Compound  Symmetry  Case  Functional  Remark  Result  measured
TaNbN2  P3m1  -  WC  doubtful: it includes the strain energy of another functional's geometry  formation enthalpy -1.28 eV per atom  -
rhombohedral BaMgC2O6  R-3m  -  PBEsol+D3(BJ)  -  cell volume per atom 11.9 Å³/atom  volume = 12.21 Å³/atom (diffraction)
CaF2-type CoSi2  -  uniaxial strain ε = -3% along [110]  MACE-MPA-0 (machine-learned potential)  -  E(ε) − E(0) 6.810 meV per atom; uniaxial normal stress (compression negative) -5.268 GPa  -
trigonal Pb2SbBr  P3m1  +1.5% biaxial strain parallel to (0001)  GLLB-SC  -  theoretical VBM–CBM gap 0.74 eV  -
orthorhombic SnBi2Se4  Cmme  -  GFN1-xTB (tight binding)  -  vt (polycrystal) 2.158 km s⁻¹; elastic-constant Debye temperature TD 243.8 K  -
GaAlP2  P3m1  at 2 GPa  r2SCAN  without LO-TO splitting  maximum zone-center phonon frequency (no LO-TO splitting) 465 1/cm  -
orthorhombic SiC  Amm2  +2% biaxial strain parallel to (001)  PBEsol  -  unit-cell edge length a 3.149 angstrom; cell parameter along the b axis 6.412 angstrom; length of lattice vector c 8.853 angstrom; volumetric mass density 2.980 g/cm3; mean nearest-neighbour distance 1.804 angstrom; d_min(C–first shell) 1.654 angstrom  unstrained SiC (α, P63mc): density = 3.18 g/cm³ (single crystal, whisker)
tetragonal Ga2AlSb3  I-4m2  -  rSCAN  -  mh* (harmonic average over directions) 0.103 mₑ  -